First-principles data

Calculations on ordered Sn0.75Si0.25O2 in R-3 with GGA-PBEsol yield an energy of formation of -1.9 eV per atom. Calculations on Ag5NiSn2 in Pmmn with GGA-PBE (remark: doubtful: it includes the strain energy of another functional's geometry) yield an energy of formation of 0.1 eV per atom. With LDA, we obtain for β-In2Se3 a volume of 24 Å³ per atom. Experiment gives In2Se3 (R-3m) a volume of 27.85 Å³/atom (diffraction). Calculations on CaZn5 in P6/mmm with GGA-PBEsol yield a resistivity times mean free path, ρλ (along c) of 11.14 10⁻¹⁶ Ω m². With r²SCAN, we obtain for a two-dimensional crystal of AgF2 a work function of 7.2 eV. With GGA-PBE, we obtain for Cd4ZnO5 in I4/mmm a density of 7.637 g/cm³, a mean distance to the nearest neighbour of 2.255 Å, a lattice constant a of 3.334 Å, a lattice constant c of 23.27 Å and a mean distance from the Cd site to its 6 nearest neighbours of 2.364 Å. Calculations on ordered Si0.5Ge0.5 in Imm2 ((010) in-plane biaxial strain of +0.5%) with GGA-PBEsol yield a hole mass (harmonic mean over directions) of 0.141 m_e, an energy relative to the unstrained cell of 0.557 meV/atom and a mean in-plane stress, positive in tension of 0.915 GPa. Calculations on ZrMoSi4 in P2 with r²SCAN yield a lattice constant a of 4.817 Å, a lattice constant b of 6.624 Å, a lattice constant c of 8.380 Å, a density of 5.581 g/cm³, a mean distance to the nearest neighbour of 2.565 Å and a β of the conventional cell of 90.82 °. With PET-MAD-S 1.6 (machine-learned potential), we obtain for Al2S3 in R-3c ((0001) in-plane biaxial strain of +3%, no out-of-plane cell relaxation) a lowest optical phonon at the zone centre (negative if imaginary) of 154.5 cm⁻¹. With SevenNet-0 (machine-learned potential), we obtain for ordered Ta0.25Nb0.75WMo in Cm (remark: without LO-TO splitting) a top optical phonon of 201 cm⁻¹. With GGA-PBEsol, we obtain for MnCoPt2 in Pmmm (ε_[100] = -2.4%, uniaxial) a density of states within about 0.4 eV of the Fermi level of 1.000 states/eV per atom, a largest spin moment on one atom of 3.273 μB, an energy relative to the unstrained cell of 8.921 meV/atom and a uniaxial stress, positive in tension of -9.194 GPa. With optB86b-vdW, we obtain for WS2 in P63/mmc (+2.4% biaxial strain in the (0001) plane) a volume of 19 Å³ per atom. Experimentally, unstrained WS2 (P63/mmc) has a volume of 17.68 Å³/atom (diffraction).